- ScRh₄In₃ (space group #166), applied [11̄00]–[0001] shear of +6.75%: PET-OMat-S (machine-learned potential) E_strain 12.65 meV/atom, shearing stress 3.765 GPa
- WMn₂Al (space group #123), lattice parameters set to WMn₂In values: LDA net magnetic moment μ 0.18 μB/atom
- VO2 (space group I41/amd): r²SCAN atomic volume 10.8 Å^3/atom [expt.: VO2 (P21/c): volume 9.84 Å³/atom (diffraction)]
- Ti₅Cr₃C₂N₂ (space group #5), lattice parameters set to Ti₅Mo₃C₂N₂ values: HSE (remark: doubtful) theoretical energy band gap 0.00 eV
- Hf₂MoTiO₈ (space group #21): optPBE-vdW net magnetic moment μ 0.15 μB/atom
- LuCu₂Si (space group #63), (100) in-plane biaxial strain of -1%: r²SCAN near-Fermi-level density of states (DOS, window half-width ≈ 0.2 eV) 0.400 states/eV per atom, E_strain 2.077 meV/atom, average in-plane stress (σ_xx + σ_yy)/2 (tensile > 0) -1.616 GPa
- Sr₂SnZr₃O₉ (space group #123): LAK (remark: doubtful: it includes the strain energy of another functional's geometry) ΔE_f -3.26 eV atom⁻¹
- PdGe₂ (space group #64): HISS atomic volume 17.1 Å^3/atom